DFT results

Task: estimate the r2SCAN result for Ba2YIn2O3 (space group P4/nmm).
Answer: mean atomic volume 22.5 Å^3/atom

Q: What does r2SCAN give for TiHf2MgN4 (space group #164)?
A: The mean atomic volume is 10.7 Å^3/atom.

Q: What does r²SCAN+rVV10 give for ordered Cd1.5Zn3.5Cl8 (space group #11)?
A: The mean atomic volume is 24.1 Å^3/atom.

Q: What does rev-vdW-DF2 give for BaK2Te2 (space group #19)?
A: The mean atomic volume is 47.0 Å^3/atom.

Task: estimate the r2SCAN result for ZrZn (space group Pm-3m).
Answer: mean atomic volume 18.4 Å^3/atom
Experimentally, it has a volume of 18.56 Å³/atom (diffraction).

Q: What does BEEF-vdW give for Ir5Nb3 (space group #139)?
A: The mean atomic volume is 15.6 Å^3/atom.

Q: What does r2SCAN give for AgBS2 (space group I-42d)?
A: The mean atomic volume is 16.1 Å^3/atom.

Q: What does r2SCAN give for Mo6Mg4O15 (space group #42)?
A: The mean atomic volume is 11.0 Å^3/atom.

Task: estimate the r2SCAN result for Ga5Hf14Sc2C10Br (space group #187).
Answer: mean atomic volume 15.3 Å^3/atom

Task: estimate the r²SCAN+U result for Ba2CoWO6 (space group Fm-3m).
Answer: mean atomic volume 13.4 Å^3/atom
In the lab, Ba2CoWO6 (Fm-3m) shows a volume of 13.30 Å³/atom (diffraction).

Task: estimate the r2SCAN result for GaNi8Co12Mg2B6 (space group #225).
Answer: mean atomic volume 10.0 Å^3/atom

Task: estimate the r2SCAN result for ordered Fe3Ge0.5Si0.5 (space group #187).
Answer: mean atomic volume 11.8 Å^3/atom

Task: estimate the r2SCAN result for ZnRa2TeO6 (space group #166).
Answer: mean atomic volume 14.8 Å^3/atom

Q: What does r2SCAN give for zinc tin phosphide (ZnSnP2) (space group #8)?
A: The mean atomic volume is 22.6 Å^3/atom.

Q: What does r2SCAN give for Ni3Th3Sb4 (space group #115)?
A: The mean atomic volume is 23.2 Å^3/atom.

Q: What does r²SCAN+rVV10 give for SrHfB2O6 (space group #148)?
A: The mean atomic volume is 12.0 Å^3/atom.